First-principles data

When orthorhombic ordered Cd$_{0.5}$Hg$_{0.5}$S in Pna2$_{1}$ (+0.75% biaxial strain in the (001) plane) is calculated with DD-r2SCANH+SOC, the calculated band gap is 1.52 eV.

We ran PBEsol on tetragonal Pt$_{4}$FePd$_{3}$ in P4/mmm (on the lattice of Mn3FePt4) and found that its calculated band gap is 0.00 eV.

We ran M06-SX on trigonal Al$_{5}$CuAgCo in P3m1 and found that its calculated band gap is 0.00 eV.

When monoclinic V$_{7}$NbB$_{8}$ in C2 (+3% biaxial strain in the (001) plane) is calculated with LAK, the calculated band gap is 0.00 eV.

When tetragonal Bi$_{5}$InMg$_{2}$ in I4/mmm is calculated with HSE06, the calculated band gap is 0.00 eV.

When monoclinic Ag$_{3}$Au$_{8}$ in C2/m (-1.5% biaxial strain in the (001) plane) is calculated with vdW-DF-cx, the calculated band gap is 0.00 eV.

We ran B3LYP on trigonal Mg$_{6}$Cd$_{2}$S$_{5}$Te$_{3}$ in P3m1 (+0.5% biaxial strain in the (0001) plane) and found that its calculated band gap is 1.77 eV.

We ran B1WC on triclinic Ta$_{2}$NiCl$_{12}$ in P-1 (-3.6% uniaxial strain along [100]) and found that its calculated band gap is 3.13 eV.

When tetragonal Al$_{2}$Fe$_{5}$Cr in I4/mmm is calculated with WC, the calculated band gap is 0.00 eV.

When monoclinic Sb$_{8}$Se$_{5}$STe$_{6}$ in Cm (+3% uniaxial strain along [100]) is calculated with HSE06+D3(BJ), the calculated band gap is 0.72 eV.

We ran PBEsol on trigonal Ca$_{2}$SrN$_{2}$ in P-3m1 and found that its calculated band gap is 1.62 eV.

When C8H8OSe2 in P-1 (at 2 GPa) is calculated with HSE06+D3, the calculated band gap is 2.42 eV.

We ran r2SCAN on orthorhombic CuInO in Cmme (at 2.5 GPa) and found that its calculated band gap is 0.00 eV.

Experiment gives unstrained Ni3Se4 (C2/m) a band gap of 0 eV (metallic, no gap). When rhombohedral Ni$_{3}$Se$_{4}$ in R-3m (on the lattice of Pt3Se4) is calculated with r2SCAN+rVV10, the calculated band gap is 0.00 eV.

When hexagonal Fe$_{5}$Si in P-62m (-0.5% biaxial strain in the (0001) plane) is calculated with r2SCAN, the calculated band gap is 0.00 eV.

When unstrained Ba2OTe (P4/nmm) is measured, the optical gap is 3.0 eV (approximate value). When tetragonal Ba$_{2}$OTe in P4/nmm (-2% biaxial strain in the (001) plane) is calculated with SCAN0, the calculated band gap is 3.50 eV.

We ran HSEsol on tetragonal CoVGe$_{2}$ in P4/nmm and found that its calculated band gap is 0.00 eV.

Experiment gives BN (hexagonal, P63/mmc) a band gap of 6.4 eV (approximate). We ran rev-vdW-DF2 on BN in Fmm2 and found that its calculated band gap is 3.35 eV.

We ran rev-vdW-DF2 on H5PCl2 in Imm2 and found that its calculated band gap is 4.94 eV.

We ran r2SCAN+rVV10 on triclinic SbS$_{3}$ in P-1 (on the lattice of VS3) and found that its calculated band gap is 0.00 eV.

When monoclinic Hg$_{2}$PdK$_{2}$Cl$_{8}$ in C2/m (+3% biaxial strain in the (100) plane) is calculated with r2SCAN, the calculated band gap is 2.00 eV.

We ran HISS on orthorhombic PdGe$_{2}$ in Cmce (on the lattice of CoGe2) and found that its calculated band gap is 0.00 eV.

When tetragonal Ga$_{2}$B$_{3}$N$_{3}$P$_{2}$ in I-4m2 is calculated with HSE06, the calculated band gap is 0.00 eV.

In the lab, unstrained IrO2 (rutile, P42/mnm) shows a band gap of 0 eV (metallic, no gap). When pyrite-type IrO$_{2}$ (+1.5% biaxial strain in the (001) plane) is calculated with r2SCAN, the calculated band gap is 0.00 eV.

We ran HSE06 on Ti7Pb4 in R-3m and found that its calculated band gap is 0.00 eV.

When Zr2S2SeTe in Cm is calculated with rev-vdW-DF2, the calculated band gap is 0.00 eV.

We ran HSE06 on Sc4CoCu2Ga in R-3m (-1.2% biaxial strain in the (10-10) plane) and found that its calculated band gap is 0.00 eV.

When orthorhombic Al$_{7}$Cu$_{2}$Ni$_{5}$ in Cmmm is calculated with AM05, the calculated band gap is 0.00 eV.

When rhombohedral ordered WS$_{1.5}$Se$_{0.5}$ in R3m (-3.6% biaxial strain in the (0001) plane, other dimensions held) is calculated with DD-r2SCANH+SOC, the calculated band gap is 1.26 eV.

We ran DD-PBE0 on β-acetonitrile (C$_{2}$H$_{3}$N) in Cmc2$_{1}$ and found that its calculated band gap is 10.80 eV.

We ran r2SCAN on monoclinic Cu$_{4}$KRbCl$_{4}$I$_{2}$ in Pm and found that its calculated band gap is 2.46 eV.

When trigonal Zn$_{4}$S$_{2}$SeTe in P3m1 (-1% uniaxial strain along [0001]) is calculated with GLLB-SC, the calculated band gap is 0.93 eV.